First-principles data

| formula | symmetry | system | theory | remark | result | measured |
|---|---|---|---|---|---|---|
| ZrSi2 | C2/c | In on the Zr site, site fraction 1/10 | r²SCAN | - | lattice parameter along the a axis 3.702 angstrom; b-axis lattice constant 15.16 angstrom; c-axis lattice parameter 3.657 angstrom; doped-site bond distance d_avg, averaged over the 10 nearest neighbours 2.914 angstrom; relative change in mean atomic volume 2.118 % | - |
| Sn3Se2S4 | P-1 | - | rev-vdW-DF2 | - | atomic volume 24.2 Å^3/atom | - |
| Pt12GaSn3 | P4/mmm | neutral Sn on the Pt site (site 2 of 5), supercell size: 32 atoms, reference: pure elements | r²SCAN | - | defect formation enthalpy ΔHf 2.66 eV | - |
| Ga5Al3P3As5 | P3m1 | neutral Ga self-interstitial, 48-atom supercell | HSE | doubtful: the moment doesn't fit the electron count, so bands are partly filled on this k-mesh | theoretical largest eigenvalue gap in the neighborhood of the Fermi level 1.417 eV; theoretical gap between the highest occupied and lowest unoccupied levels 0.000 eV; net μ_spin per cell 0.500 μ_B; highest spin magnetic moment among all atomic sites 0.046 μ_B | - |
| Ti5AlSb2 | I4/mcm | - | PET-OMAD-S (machine-learned potential) | - | lowest ω_opt(Γ) (< 0 if imaginary) 78.11 1/cm | - |
| paolovite (Pd2Sn) | - | - | r²SCAN | - | lattice parameter along the a axis 5.703 angstrom; b-axis lattice constant 4.338 angstrom; c-axis lattice parameter 8.150 angstrom | a = 5.65, b = 4.31, c = 8.12 Å (on the paper's own axes) |
| RbAg2FeV2O8 | P-3 | neutral vanadium on the Ag site, 42-atom supercell | HSE | not the ground state | theoretical gap between the highest occupied and lowest unoccupied levels 0.593 eV; net μ_spin per cell 15 μ_B; highest spin magnetic moment among all atomic sites 4.180 μ_B | - |
| Pd9Ag2Sn | P4/mmm | neutral Sn on the Ag site, supercell size: 24 atoms, reference: pure elements | GGA-PBEsol | - | defect formation enthalpy ΔHf -1.98 eV | - |